First-principles data

According to r2SCAN meta-GGA, RuRhIrZnGa2Ge2 (No. 34) has a magnetization M of 0.00 μB per atom.

At the r2SCAN meta-GGA level, normal spinel Li2ZnCl4 shows a mass per unit volume of 2.67 g/cm^3, an energy relative to the most stable decomposition products of -4 meV atom⁻¹ and an atomization energy per atom of 3.18 eV atom⁻¹.

According to r²SCANh, InGa2Ta3N8 (No. 166) has a computed minimum direct band gap of 0.82 eV, a mass per unit volume of 9.09 g/cm^3 and an energy relative to the most stable decomposition products of 180 meV atom⁻¹.

According to r2SCAN meta-GGA, alpha-Si3N4 (No. 159) has an enthalpy of formation of -1.28 eV atom⁻¹. In the lab, it shows a formation enthalpy of -828.7 kJ/mol (powder, 298.15 K, fluorine combustion calorimetry).

At the r²SCAN with the coupling to phonons level, NiRuBe2 (No. 225) (spin-orbit: if heavy) shows a Sommerfeld coefficient γ (r2SCAN, SOC-corrected where applicable) of 6.46 mJ/(mol K²).

At the r²SCAN+D4 level, Ga4O3(AsO4)2 (No. 1) shows an enthalpy of formation of -1.75 eV atom⁻¹.

At the r2SCAN meta-GGA level, BaMgBe4 (P6/mmm) (spin-orbit: if heavy) shows a r2SCAN logarithmically averaged phonon energy ħω_log, with the spin-orbit coupling correction if any of 16.5 meV, a clean-limit London penetration depth (r2SCAN, with any spin-orbit correction) of 57 nm, an intrinsic coherence length ξ0 (r²SCAN, SOC-corrected where applicable) of 263 nm, a superconducting gap variation across the Fermi surface (r2SCAN, SOC-corrected where applicable) of 70 %, an electron–phonon coupling constant times mean square phonon energy (r2SCAN, including any spin–orbit correction) of 516 meV² and a depairing current density Jd of the defect-free crystal of 12 MA/cm².

At the Boltzmann equation in PET-MAD, on a structure that the potential relaxed and DFT didn't level, HfSnO4 (Cmmm) (temperature: 300) shows a relative weight of the Wigner coherence term in κ_lat at room temperature (BTE with an ML interatomic potential) of 0.67 %, a four-phonon scattering rate normalized to the total rate for heat-carrying phonons at room temperature (BTE with MLP force constants) of 3.6 %, a phonon mean free path at which the normalized cumulative κL reaches 0.5 (BTE with an MLFF, T = 300 K) of 68.7 nm, a MLIP lattice thermal conductivity in the a direction at room temperature from the phonon BTE of 24.67 W/m-K, a BTE-calculated LTC along the b axis at room temperature using a machine-learning force field (MLFF) of 26.57 W/m-K and a lattice thermal conductivity along the c axis at room temperature (BTE, MLIP) of 44.67 W/m-K.

At the r2SCAN meta-GGA level, Sc3V5N (No. 123) shows a mass per unit volume of 4.80 g/cm^3, an energy relative to the most stable decomposition products of 83 meV atom⁻¹, an atomization energy per atom of 4.88 eV atom⁻¹ and a D(EF) of 0.82 per eV per atom.

At the r²SCAN, intrinsic part, bands filled at 300 K level, Rh3Bi2S2 (No. 166) (remark: without its moments) shows a r2SCAN SHC of 289 ħ/e S/cm and a collinear spin Hall conductivity from r2SCAN with spins parallel to the spin current of 69 ħ/e S/cm.

At the r²SCAN+U level, CuTa2O6 (No. 14) shows a shear modulus G of 71.2 GPa and a Young's modulus (Y) of 190 GPa.

At the r2SCAN meta-GGA level, NiSc4N3 (No. 129) shows an average volume per atom of 12.6 Å³/atom.